1. monoclinic Ni$_2$PtCoSi$_4$ (space group P2$_1$/m): SevenNet-0 (machine-learned potential) formation energy -0.57 eV/atom
2. tetragonal ordered Mg$_{0.75}$Zn$_{0.25}$Se (space group P4/mmm): MACE-MPA-0 (machine-learned potential) bulk elastic modulus 63 GPa
3. orthorhombic TaCrSe$_4$ (space group Cmmm): vdW-DF magnetic moment 0.47 μ_B/atom
4. hexagonal In$_2$Cu$_3$Au (space group P-6m2): MACE-MPA-0 (machine-learned potential) volume 17.0 Å³ per atom
5. cubic CdAuLu$_6$ (space group Pm-3), at a pressure of 4 GPa: GGA-PBE density of states within about 0.2 eV of the Fermi energy 1.128 states/eV per atom
6. Ga5Al3Se6S2 (space group P3m1): r2SCAN+D3(BJ) electron band mass 0.63 m0
7. L12 FeNi$_3$: WC density of states within about 0.2 eV of the Fermi energy 0.762 states/eV per atom, electron spin polarization in an energy window around E$_F$ -58.13 %, highest spin moment of any atom 2.906 μB [expt.: ordered moment = 2.75 μB (for Fe, neutron diffraction)]
8. trigonal AlScAs$_2$ (space group P3m1): PET-OMat-S (machine-learned potential) formation energy -0.62 eV/atom
9. tetragonal Pt$_3$W (space group I4/mmm): PET-OMat-S (machine-learned potential) lowest zone-centre optic mode frequency (negative when imaginary) 99.46 1/cm
10. 10H-SiC (space group P3m1), -3.6% axial strain in the [0001] direction: GGA-PBEsol a 3.097 Å, cell parameter along the c axis 24.32 Å, ρ$_{calc}$ 3.296 g/cm³, average nearest-neighbor distance 1.852 Å, minimum distance from C to its nearest neighbors 1.850 Å, distance from C to its farthest first-shell neighbor 1.882 Å [expt.: unstrained SiC (10H, P3m1): a = 3.08, c = 25.18 Å; unstrained SiC (mixed 4H and 6H, P63mc): density = 3.21 g/cm³ (ceramic, sintered with 1.5 wt% C added, about 0.6 wt% O in powder)]
11. tetragonal Hf$_2$SrPbO$_6$ (space group P4mm), lattice fixed to that of PbSrTi$_2$O$_6$: SevenNet-0 (machine-learned potential) (remark: without LO-TO splitting) maximum zone-center phonon frequency (no LO-TO splitting) 882 1/cm
12. tetragonal ZrNbO$_4$ (space group P-4m2), ε$_{biax}$ = +1% in the (100) plane: GGA-PBE cell parameter along the c axis 5.226 Å, ρ$_{calc}$ 6.087 g/cm³, average nearest-neighbor distance 2.054 Å, minimum distance from Nb to its nearest neighbors 2.032 Å, distance from Nb to its farthest first-shell neighbor 2.051 Å, strain perpendicular to the (100) plane -0.718 %
13. trigonal Al$_2$GaN$_3$ (space group P3m1), P3m1 ordered phase, 17% dissimilar pairs: GW (G0W0 from PBEsol) calculated energy band gap 4.37 eV [expt.: Al2GaN3 (alloy, P63mc): band gap = 4.87 eV (film, optical transmittance and reflectance)]
14. orthorhombic Co$_2$Hf$_3$Si$_3$ (space group Cmcm), ε$_{biax}$ = +2% in the (001) plane: r²SCAN density of states within about 0.4 eV of the Fermi energy 0.676 states/eV per atom
15. trigonal Ga$_2$PbH$_2$ (space group P-3m1): GGA-PBEsol density of states within about 0.2 eV of the Fermi energy 0.135 states/eV per atom, Voigt–Reuss–Hill shear modulus 25.29 GPa, VRH Young's modulus 65.52 GPa, C$_{11}$ 107.1 GPa, C$_{12}$ 54.34 GPa, C$_{13}$ 31.25 GPa
16. orthorhombic NiZr$_2$Si$_4$ (space group Cmcm): GGA-PBE a 3.698 Å, b lattice parameter 32.71 Å, cell parameter along the c axis 3.685 Å